Simulation summary

[DFT-PBEsol] monoclinic CdZnSeTe in Cc: volume per atom = 28 A^3/atom
[HSE12s] orthorhombic ScSe5 in Cmcm, Te_Se defect (3-fold site), 1 in 30 (remark: doubtful): N(E) within ~0.4 eV of EF = 0.207 states/eV per atom
[DFT-HSE06] cubic HfRuFeGa in F-43m: N(E) within ~0.2 eV of EF = 0.573 states/eV per atom, DOS spin polarization near EF = -88.45 %, max. atomic spin moment ms = 1.951 μ_B
[DFT (LDA)] tetragonal Sc4ZrRu5 in P4/mmm, (110)-oriented surface, 9.0 Å film: electron work function = 4.3 eV
[r2SCAN+SOC] orthorhombic MgCu2SiS2Se2 in Fmm2, (110)-oriented surface, 13.8 Å film (remark: doubtful: it includes the strain energy of another functional's geometry): γ_surf = 0.7 J m-2
[DFT-r2SCAN] V2CdBr6, neutral Br vacancy (next to 3 V) in a sheet, 27-atom cell (remark: not the ground state): total spin magnetic moment of the cell = 19 μ_B, max. atomic spin moment ms = 2.836 μ_B
[DFT-r2SCAN] monoclinic V3PtN in C2/m, (110)-oriented surface, 10.6 Å film: N(E) within ~0.2 eV of EF = 0.795 states/eV per atom
[v2-sregTM] TaWMo2 in P4/mmm: N(E) within ~0.2 eV of EF = 0.471 states/eV per atom, ⟨vF⟩ = 6.976 10⁵ m/s
[HSE06+D3(BJ)] CuSO4 in P21/m, sheet, 1 layer (remark: not the ground state): net magnetic moment μ = 0.2 Bohr magnetons per atom
[LDA (VWN)] cubic CoFe in Pm-3m, (110)-oriented surface, 9.9 Å film: net magnetic moment μ = 2.2 Bohr magnetons per atom
[DFT-PBEsol] TaNbCo in Fmmm, Ir substituting for Co, 1 in 12: N(E) within ~0.4 eV of EF = 0.959 states/eV per atom
[DFT-r2SCAN] AuGa in Pnma: lattice parameter a = 6.086 Å, b = 3.662 Å, cell parameter along the c axis = 6.365 Å, mass density = 12.49 g/cm3, mean distance to the closest neighbouring atom = 2.600 Å, closest atom–atom distance = 2.600 Å [measured: a = 6.267, b = 3.421, c = 6.397 Å (diffraction, on the paper's own axes)]
[rVV10] tetragonal Ru2NiCuAl2 in P4mm, neutral Ni_Al defect (8-fold site), 24-atom cell, from the pure elements (remark: doubtful: it includes the strain energy of another functional's geometry): ΔEf = 1.4 eV
[optB88-vdW] tetragonal V2Ir3Zn in P4/mmm, neutral Zn_V defect, 24-atom cell, from the pure elements (remark: doubtful: it includes the strain energy of another functional's geometry): ΔEf = 0.8 eV
[MACE-MPA-0 (machine-learned potential)] Pd8Zn2P in P4/mmm, neutral P vacancy, 44-atom cell, from the pure elements: ΔEf = 3.1 eV
[DFT-r2SCAN] rhombohedral W2Co3Ni3 in R32, (10-10)-oriented surface, 5.8 Å film: N(E) within ~0.2 eV of EF = 0.782 states/eV per atom, DOS spin polarization near EF = -21.55 %, max. atomic spin moment ms = 1.987 μ_B